At the PBEsol level, AgBiO2 (space group P4mm, #99) (remark: without LO-TO splitting) shows a highest Γ-point phonon frequency of 373 1/cm.

At the GFN1-xTB (tight binding) level, ordered Si0.5Ge0.5 (space group Pmma, #51) shows a min. optical phonon freq. at Γ (imag. as negative) of 82.84 1/cm.

At the PBE level, MgZn2-type HfFe2 shows a calculated bandgap energy of 0.00 eV.

According to PBE, MnZnTe2 (space group R-3m, #166) has a polycrystalline longitudinal sound velocity of 3.505 km/s, a polycrystalline shear wave velocity of 1.825 km/s and a θD from elastic constants of 209.1 K.

At the LDA+U+SOC level, ordered BaZr0.5Ti0.5O3 (space group Fm-3m, #225) (under biaxial strain of +0.8% in the (110) plane) shows a calculated bandgap energy of 2.63 eV. In experiments on unstrained BaZr0.5Ti0.5O3 (alloy, Pm-3m), the band gap is 3.3 eV (diffuse reflectance).

According to LDA, zinc monosulfide (space group P6_3/mmc, #194) has a total energy with respect to the P63mc structure (form 1) of 206.3 meV/atom.

At the GW (G₀W₀@PBE) level, 2H-tungsten(IV) selenide (space group P6_3/mmc, #194) shows a calculated bandgap energy of 1.35 eV. In experiments on it, the band gap is 1.2 eV (indirect).

At the MACE-MPA-0 (machine-learned potential) level, ScCdInO4 (space group Imma, #74) (-1.5% [100] uniaxial strain) shows a cell volume per atom of 13.9 A^3/atom.

At the PBE+D3(BJ) level, PbSnO2 (space group Pmma) shows a cell length a of 5.556 Å, a unit-cell edge length b of 5.550 Å, a cell parameter along the c axis of 4.947 Å, a calculated density of 7.792 g/cm^3 and a mean NN distance of 2.255 Å.

At the PBE level, LiAgB2Ge2 (space group P-3m1, #164) shows a calculated density of 5.294 g/cm^3, a mean NN distance of 2.315 Å, a cell length a of 3.531 Å, a cell parameter along the c axis of 8.182 Å and an average Ge-site bond length (3 nearest neighbors) of 2.040 Å.

According to PBE+D3, trigonal Te (space group P3121) has a cell volume per atom of 33.1 A^3/atom. Measurements on it find a volume of 33.94 Å³/atom (diffraction).

At the LDA level, ordered GeS0.25Se0.75 (space group P-1, #2) (remark: doubtful: the k-points may have missed a band edge, or a crossing of bands) shows a calculated bandgap energy of 0.90 eV. As measured, GeS0.25Se0.75 (alloy, Pnma) has a band gap of 1.27 eV (nanostructure, diffuse reflectance).

At the HSE06@PBE level, ordered Cd0.875Zn0.125S (space group P3m1, #156) shows a calculated direct gap Eg,dir of 2.159 eV.

According to GFN1-xTB (tight binding), indium mononitride (+2.4% shear, axes [0001] and [1-100]) has a min. optical phonon freq. at Γ (imag. as negative) of 67.79 1/cm.

At the PBEsol level, a sheet of niobium(IV) telluride shows a density of states within about 0.2 eV of the Fermi energy of 1.132 states/eV per atom and a mean 2D Young's modulus of 49.69 N/m.

At the PBE level, ordered FeCuIn0.5Al0.5 (space group P-6m2, #187) (at 10 GPa) shows a volumetric strain of -7.102 %.